- C16 NiZr$_{2}$ (space group I4/mcm): HISS calculated band gap 0.00 eV; vs experimental value: band gap = 0 eV (a metal, no gap)
- Mo$_{3}$Se$_{8}$W (space group P-6m2), uniaxial strain ε = +0.75% along [11-20]: GFN1-xTB (tight binding) (remark: doubtful: it relaxed to a cell whose proportions differ from the given one's by over 8%) calculated band gap 0.93 eV
- IrRhPt10 (space group C2/m): PET-OMAD-S (machine-learned potential) V/N 14.8 Å³/atom
- HfMgO$_{3}$ (space group Cmcm): r²SCAN lowest optical phonon frequency at Γ (imaginary shown as negative) -68.51 cm-1
- N$_{3}$Ti$_{2}$Zr (space group R32): r²SCAN phonon contribution to the basal-plane electrical resistivity at room temperature 39.10 uOhm cm, phonon-limited electrical resistivity ρ$_{c}$ at room temperature 14.82 uOhm cm, total EPC strength λ 0.460, electron mean free path λ (300 K) 5.811 nm
- CuV$_{3}$Zn (space group I4mm): PBEsol lowest optical phonon frequency at Γ (imaginary shown as negative) 137.1 cm-1, phonon contribution to the basal-plane electrical resistivity at room temperature 46.16 uOhm cm, phonon-limited electrical resistivity ρ$_{c}$ at room temperature 50.11 uOhm cm, total EPC strength λ 0.569, electron mean free path λ (300 K) 2.724 nm
- Li$_{3}$P$_{2}$Y (space group P-3m1): PET-OMAD-S (machine-learned potential) lowest optical phonon frequency at Γ (imaginary shown as negative) 169.4 cm-1
- C$_{2}$VW (space group P-6): r²SCAN electronic DOS in a window of about ±0.4 eV centered on the Fermi energy 0.355 states/eV per atom
- In$_{2}$Mg$_{3}$ (space group P-3m1): PBEsol (remark: doubtful) electronic DOS in a window of about ±0.2 eV centered on the Fermi energy 0.383 states/eV per atom
- C$_{3}$Hf$_{2}$W (space group P-3m1): RPA@r2SCAN formation energy per atom -0.70 eV/atom
- Bi$_{2}$In$_{7}$P$_{3}$Sb$_{2}$ (space group R3m): MS1 (remark: doubtful: it includes the strain energy of another functional's geometry) formation energy per atom -0.07 eV/atom
- F$_{5}$SrZn (space group C2/c): PET-MAD-S 1.6 (machine-learned potential) polycrystalline shear modulus in the Voigt-Reuss-Hill approximation 19.05 GPa, VRH-averaged elastic modulus E 51.61 GPa, Poisson's ratio (Hill) 0.354, longitudinal acoustic velocity (polycrystalline average) 4.754 km s⁻¹, polycrystalline transverse sound velocity 2.257 km s⁻¹, Debye temperature from elastic constants 301.7 K
- Y3Ru2Ni (space group P4/mmm): r²SCAN intrinsic resistivity at 300 K 7.2 uOhm cm
- AlBGaP$_{3}$ (space group P3m1), (0001) in-plane biaxial strain of -0.75%: MACE-MPA-0 (machine-learned potential) V/N 17.6 Å³/atom
- alpha-ThSi2-type LaGe2 (space group I41/amd): PET-MAD-S 1.6 (machine-learned potential) V/N 23.6 Å³/atom
- CaFeGe$_{2}$Ir (space group F222): SevenNet-l3i5 (machine-learned potential) V/N 17.6 Å³/atom
- As$_{2}$Ga$_{3}$InP$_{2}$ (space group P3m1): PBEsol (remark: doubtful) κ$_{L}$,c(300 K) 10.12 W/m·K
- Se$_{4}$Sn$_{2}$Te$_{2}$Zr (space group P3m1): LDA electronic DOS in a window of about ±0.2 eV centered on the Fermi energy 0.197 states/eV per atom
- Mg$_{3}$S$_{2}$Se$_{4}$Zn$_{3}$ (space group Cm), +2% strain along the [010] axis, no transverse cell relaxation: HSE06 average nearest-neighbor distance ⟨d$_{NN}$⟩ 2.445 Å, smallest first-neighbour distance of selenium 2.464 Å, longest Se–neighbour distance in the first coordination sphere 2.607 Å
- MoSeTe$_{3}$Ti (space group P3m1): rVV10 bulk modulus B$_{0}$ 37 GPa
- Cu$_{2}$SrTe$_{2}$ (space group I4/mmm), +2.4% strain along the [100] axis, no transverse cell relaxation: PBEsol strain energy per atom 4.157 meV/atom, uniaxial stress σ (positive in tension) 2.410 GPa
- AuCa$_{2}$Co$_{3}$ (space group R-3m), (10-10) in-plane biaxial strain of +2%: r2SCAN+rVV10 magnetic moment 0.67 μB per atom
- SrSi2 (space group P63mc): PET-MAD-S 1.6 (machine-learned potential) stiffness matrix element C44 38.94 GPa, Poisson's ratio (Hill) 0.226, longitudinal acoustic velocity (polycrystalline average) 5.733 km s⁻¹, polycrystalline transverse sound velocity 3.411 km s⁻¹, Debye temperature from elastic constants 387.7 K; vs experimental value: SrSi2 (P4332): Debye temperature = 380 K (polycrystal, from elastic constants, quoted from Hashimoto et al.)
- Cl$_{6}$CsRb$_{2}$Tl (space group R3): HSE06 calculated band gap 3.91 eV